Simulation summary

crystal & symmetry & system & method & remark & result & expt. \\
\hline
V2SiGe & Pmmm & - & PBE & - & density 6.078 g/cm³; mean distance to the nearest neighbour 2.515 Å; lattice constant a 3.319 Å; lattice constant b 3.779 Å; lattice constant c 4.413 Å; mean distance from the V site to its 12 nearest neighbours 2.727 Å & - \\
ordered Si$_{0.125}$Ge$_{0.875}$ & Pmm2 & under biaxial strain of +1% in the (100) plane & PBE & - & energy relative to the unstrained cell 1.917 meV/atom; mean in-plane stress, positive in tension 1.320 GPa & - \\
Ni$_3$Cu$_5$ & P2/m & - & SevenNet-0 (machine-learned potential) & - & bulk modulus 158 GPa & - \\
ordered W$_{0.5}$Mo$_{0.5}$O$_3$ & Imma & at 4.5 gigapascals & r2SCAN & - & volume 13.7 Å³ per atom & - \\
ScGaO$_3$ & I4/mcm & in the unit cell of ScAlO$_3$ & PBE & - & mean distance to the nearest neighbour 1.926 Å; mean distance from the Ga site to its 6 nearest neighbours 1.889 Å & - \\
Ti$_2$Pt$_2$SiGe & P$\bar{4}$m2 & under biaxial strain of -0.8% in the (001) plane & PET-OMat-S (machine-learned potential) & - & volume 17.4 Å³ per atom & - \\
LiCrTiO$_4$ & Imma & - & PBEsol & doubtful & hole mass (harmonic mean over directions) 2.763 m_e & - \\
K$_2$S & Pnma & - & mBJ & - & electron effective mass 0.46 electron masses & - \\
Cd$_2$Zn$_2$S$_3$Se & P3m1 & under biaxial strain of +1% in the (0001) plane & MACE-MPA-0 (machine-learned potential) & - & energy relative to the unstrained cell 1.420 meV/atom; mean in-plane stress, positive in tension 0.934 GPa & - \\
Cd$_5$ZnO$_6$ & P$\bar{3}$m1 & - & MACE-MPA-0+D3(BJ) (machine-learned potential) & - & formation energy -1.24 eV per atom & - \\
Mn$_3$AgO$_4$ & R$\bar{3}$c & - & PBE+U & - & magnetic moment 0.00 μB per atom & - \\
Ba$_3$MgNb$_2$O$_9$ & P$\bar{3}$m1 & - & r2SCAN & - & electron effective mass 0.80 electron masses & - \\
Cu$_3$Fe & Fm$\bar{3}$m & - & PBE & - & magnetic moment 0.73 μB per atom & - \\
K$_2$CoPtF$_6$ & P4/mmm & - & WC & doubtful: a missing or small moment may come from starting with too little spin, or none & density of states within about 0.2 eV of the Fermi level 0.707 states/eV per atom; spin polarisation near the Fermi level -81.19 % & - \\
SnTiSe$_4$ & P$\bar{3}$m1 & - & r2SCAN & doubtful: it includes the strain energy of another functional's geometry & formation energy -0.82 eV per atom & - \\
Ga4Sb3P & P-43m & +1% biaxial strain in the (001) plane, other dimensions held & PBEsol & - & density of states within about 0.2 eV of the Fermi level 0.022 states/eV per atom; energy relative to the unstrained cell 1.427 meV/atom; mean in-plane stress, positive in tension 1.290 GPa & - \\
Chevrel-phase NaMo$_6$Se$_8$ & - & under biaxial strain of +2.4% in the (0001) plane & PET-MAD-S 1.6 (machine-learned potential) & - & volume 22.2 Å³ per atom & unstrained NaMo6Se8 (R-3): volume = 20.66 Å³/atom (300 K, diffraction) \\
Ta2O5 & Cmmm & - & HSE06 & - & computed band gap 3.58 eV & Ta2O5 (phase not stated): band gap = 4.0 eV \\
SiSn & P-3m1 & - & r2SCAN & - & density of states within about 0.2 eV of the Fermi level 0.246 states/eV per atom & - \\
CsBa$_2$PCl$_2$ & P$\bar{6}$m2 & - & PBE & without LO-TO splitting & highest zone-center phonon 236 cm⁻¹ & - \\
ordered Zr$_{0.6}$Ti$_{0.4}$O$_2$ & I4/mmm & - & WC & doubtful: it includes the strain energy of another functional's geometry & formation energy -3.31 eV per atom & - \\
CdZn$_5$S$_3$Se$_3$ & Cm & under biaxial strain of -1% in the (001) plane & PBEsol & - & computed smallest direct gap 1.366 eV & - \\
wurtzite InAs & - & - & PW91 & doubtful & shear modulus (Hill average) 23.20 GPa; Young's modulus (Hill average) 60.10 GPa; elastic constant C11 81.85 GPa; elastic constant C12 38.60 GPa; elastic constant C13 25.40 GPa; elastic constant C33 97.82 GPa & InAs (F-43m): Young's modulus = 74 GPa; InAs (zincblende, F-43m): shear modulus = 31.4 GPa (isotropic polycrystal average) \\
TaW$_3$Ag & Cm & at 7.5 gigapascals & EAM (force field) & - & volume 16.4 Å³ per atom & - \\